Calculated properties

compound, space group, system, method, remark, result, measured
WN, F-43m, -, r2SCAN, -, volume 12.5 Å³ per atom, WN (P-6m2): volume 10.23 Å³/atom (diffraction)
HfMoC, P3m1, -, MS2, doubtful: it includes the strain energy of another functional's geometry, formation energy -0.41 eV per atom, -
Cs2PdI6, Fm-3m, +1% uniaxial strain along [110], PBEsol, without LO-TO splitting, highest zone-center phonon frequency 201 cm⁻¹, -
Al2GaN4Y, C2/m, uniaxially strained by +1% along [100], r2SCAN, -, volume 10.3 Å³ per atom, -